DFT results

| Compound | Symmetry | Case | experiment | Functional | Remark | Result |
|---|---|---|---|---|---|---|
| GeZrO₄ | P4̄m2 | - | GeZrO4 (I41/a): highest zone-centre phonon = 802 cm⁻¹ (powder, Raman spectroscopy) | SevenNet-l3i5 (machine-learned potential) | without LO-TO splitting | highest-frequency Γ mode without LO–TO splitting 702 cm-1 |
| CSi3 | P-4m2 | +6.75% shear strain between [100] and [001] | - | MEAM (force field) | - | E_strained − E_unstrained 18.61 meV/atom; shear component of the stress tensor 5.797 GPa |
| GaAlN₂ | P3m1 | - | - | PBEsol0 | - | calculated min. direct gap 4.796 eV |
| CdZnSSe | P3m1 | under biaxial strain of +0.5% in the (0001) plane | - | PET-OMat-S (machine-learned potential) | - | E_strained − E_unstrained 0.368 meV/atom; average in-plane stress (σ_xx + σ_yy)/2 (tensile > 0) 0.471 GPa |
| SnZrO₃ | Pm3̄m | - | - | LAK | - | ν_VRH 0.292; polycrystalline longitudinal sound velocity 6.725 km s⁻¹; polycrystalline shear wave velocity 3.644 km s⁻¹; Debye temperature from elastic wave velocities 494.1 K |
| Ge₄SSeTe₂ | Pm | - | - | LDA | - | electron effective mass 0.21 mₑ |
| TaNbCo₆ | Fm3̄m | - | - | revTPSS | doubtful: the average over energy may be far from the value at the Fermi level itself, and can even change the other way | density of states within about 0.2 eV of the Fermi energy 0.820 states/eV per atom |
| MgCd₂HgS₄ | P1 | P1-ordered, unlike-pair fraction 56% | - | r2SCAN | - | calculated E_g 1.57 eV |